* W3MoS8 [Cm]: PET-MAD-S 1.6+D3(BJ) (machine-learned potential) volume 17.8 Å3/atom
* Cd4ZnS3Se2 [Cm]: r2SCAN meta-GGA volume 25.4 Å3/atom
* ThCd2 [P6/mmm]: r2SCAN meta-GGA volume 25.5 Å3/atom
* hexagonal yttrium oxide [P-3m1]: MACE-MPA-0+D3(BJ) (machine-learned potential) volume 13.6 Å3/atom [lab value: Y2O3 (Ia-3): volume = 14.87 Å³/atom (diffraction)]
* ZrTiN2 [P4/mmm]: DFT (PBEsol) volume 10.7 Å3/atom
* Li2MgAg4Zn [C2/m]: DFT (PBE) volume 16.6 Å3/atom
* Mg3Cd2O5 [Immm]: r2SCAN+D3(BJ)-ATM volume 10.8 Å3/atom
* Hf3C2N [I4/mmm]: MACE-MPA-0 (machine-learned potential) volume 12.2 Å3/atom
* Li4RhH4 [I4/m]: SevenNet-0 (machine-learned potential) (remark: doubtful: it relaxed to a cell whose proportions differ from the given one's by over 8%) volume 9.1 Å3/atom [lab value: volume = 9.18 Å³/atom (diffraction)]
* AlIn2GaN4 [Cm]: PET-OMAD-S (machine-learned potential) volume 13.1 Å3/atom
* IrPtSi2 [Pmn21]: DFT-LDA volume 14.3 Å3/atom
* cubic perovskite calcium titanate: DFT-LDA volume 11.1 Å3/atom [lab value: CaTiO3 (Pnma): volume = 11.18 Å³/atom (diffraction)]
* Pd3PtSe4S4 [P-1]: MACE-MPA-0 (machine-learned potential) (remark: doubtful: it relaxed to a cell whose proportions differ from the given one's by over 8%) volume 23.5 Å3/atom
* La8O4SeS7 [Pm]: SevenNet-l3i5 (machine-learned potential) volume 23.4 Å3/atom
* Pt3Ag2 [C2/m]: EAM (force field) volume 15.1 Å3/atom
* Cd2SeS [Pmn21]: PET-OMat-S (machine-learned potential) volume 28.0 Å3/atom